PBEsol+SOC predicts that NpPt2 (Fd-3m, No. 227) has a net spin moment of 1.16 μB/atom.
PBEsol gives Al3Te4 (C2/m, No. 12) an enthalpy of formation of -0.33 eV atom⁻¹.
PET-MAD-S 1.6 (machine-learned potential) predicts that YNaPb2S4 (P2/m, No. 10) has a bulk modulus B of 56 GPa.
r²SCAN+rVV10 predicts that Cu9Zn2 (C2/m, No. 12) (remark: doubtful: it includes the strain energy of another functional's geometry) has an enthalpy of formation of -0.05 eV atom⁻¹.
r2SCAN predicts that C49 ZrSi2 (at 10 GPa) has a maximum first-shell Zr–neighbour separation r_max of 2.904 Å and a ΔV/V of -6.637 %.
r2SCAN predicts that RuAgCo2Al4 (I4/mmm, No. 139) has an enthalpy of formation of -0.44 eV atom⁻¹.
r2SCAN gives Pt5CuSi (P4/mmm, No. 123) an average DOS within approximately ±0.2 eV of the Fermi level of 0.727 states/eV per atom, a Hill shear modulus of 76.58 GPa, a Young's modulus (Voigt–Reuss–Hill average) of 206.9 GPa, an elastic stiffness coefficient c11 of 315.0 GPa, an elastic stiffness coefficient c12 of 212.0 GPa and an elastic stiffness coefficient c13 of 182.8 GPa.
LDA gives InAl4BAs6 (Cm, No. 8) an atomic volume of 21.6 Å^3/atom.
r2SCAN gives cubic SrFeO3 (+2% biaxial strain in the (001) plane) a net spin moment of 0.79 μB/atom. Experiment gives unstrained SrFeO3 (Pm-3m) a saturation moment per atom of 0.7 μB (in a saturating field, 4 K, pulsed-field magnetization along [111]).
BLYP predicts that V4N3 (I4/mmm, No. 139) has a computed band gap of 0.00 eV.
PBEsol gives ordered Ba0.25Sr0.75PtTe (C2/m, No. 12) (-0.5% uniaxial strain along [010]) a strain energy of 0.148 meV atom⁻¹ and a uniaxial stress σ (positive in tension) of -0.374 GPa.
r2SCAN gives YRhP (I41md, No. 109) an atomic volume of 18.5 Å^3/atom.
BEEF-vdW gives MnSnS4 (P2/m) (spins alternating (100) planes) an average DOS within approximately ±0.4 eV of the Fermi level of 0.190 states/eV per atom and a largest local spin magnetic moment μ_spin of 2.987 μ_B.
r2SCAN predicts that MgTaPt6 (P4/mmm, No. 123) has a bulk modulus B of 239 GPa.
PET-OMat-S (machine-learned potential) gives YIn3C3 (P63/mmc) a bulk modulus B of 106 GPa.
PBEsol gives Cs2CuIrBr6 (Fm-3m, No. 225) an enthalpy of formation of -0.97 eV atom⁻¹.
HSE06 predicts that MnWCr10 (P-1, No. 2) has a computed band gap of 0.00 eV.
r²SCAN+rVV10 predicts that HfMoS2Te2 (P-6m2, No. 187) has a Hill shear modulus of 23.70 GPa, a Young's modulus (Voigt–Reuss–Hill average) of 59.72 GPa, an elastic stiffness coefficient c11 of 139.9 GPa, an elastic stiffness coefficient c12 of 45.43 GPa, an elastic stiffness coefficient c13 of 11.84 GPa and an elastic stiffness coefficient c33 of 38.89 GPa.
SevenNet-l3i5 (machine-learned potential) gives Ti5NbIr6 (Immm) a Hill shear modulus of 41.16 GPa, a Young's modulus (Voigt–Reuss–Hill average) of 116.6 GPa, a Poisson's ratio from the Hill-averaged bulk and shear moduli of 0.417, a longitudinal acoustic velocity (polycrystalline average) of 4.638 km s⁻¹, a shear sound speed (polycrystalline) of 1.753 km s⁻¹ and a θD^el of 238.3 K.
AM05 gives HfZr4N5 (I4/mmm) (-2.4% biaxial strain in the (001) plane) a computed band gap of 0.00 eV.
GW (G0W0@HSE06) predicts that B-Ta2O5 (C2/c) (+2% biaxial strain in the (100) plane) has a computed band gap of 5.07 eV. Experiment gives unstrained Ta2O5 (phase not stated) a band gap of 3.9 eV.
PBEsol predicts that TiCo2RuSi5 (P3m1, No. 156) has an enthalpy of formation of -0.51 eV atom⁻¹.
PBEsol gives PtFe6Ni7 (P4/mmm, No. 123) (at 3 GPa) a computed band gap of 0.00 eV.
PBEsol gives Ru3Mo4 (I4/mmm, No. 139) (on the lattice of W3Mo4) a computed band gap of 0.00 eV.
vdW-DF3-opt1 gives ordered Hf0.8Ti0.2C (R-3m, No. 166) an atomic volume of 11.9 Å^3/atom.
evGW0@PBEsol predicts that Bi2Si3O9 (P63/m, No. 176) (at 4 GPa) has a computed band gap of 5.56 eV.
PBEsol gives CTe2 (P42/mnm, No. 136) (remark: doubtful: it includes the strain energy of another functional's geometry) an enthalpy of formation of 1.32 eV atom⁻¹.
SevenNet-0 (machine-learned potential) gives NbRu2CoAl2 (Pmma, No. 51) (remark: without LO-TO splitting) a highest phonon wavenumber at q = 0 (without LO–TO splitting) of 354 1/cm.
PET-OMat-S (machine-learned potential) gives Li2CaAsP (Cm) an enthalpy of formation of -0.83 eV atom⁻¹.
r2SCAN gives NiInSn (F-43m, No. 216) a bulk modulus B of 96 GPa.
rVV10+U gives LaMnSbO6 (P312, No. 149) (+2% biaxial strain in the (0001) plane) a largest local spin magnetic moment μ_spin of 2.993 μ_B, a strain energy of 8.379 meV atom⁻¹ and a mean in-plane stress (negative in compression) of 4.821 GPa.
HSE06 gives Cd3Sn2Se2Te3 (C2/m) (on the lattice of Pb3Sn2Se2Te3) (remark: doubtful) a computed direct band gap of 0.952 eV.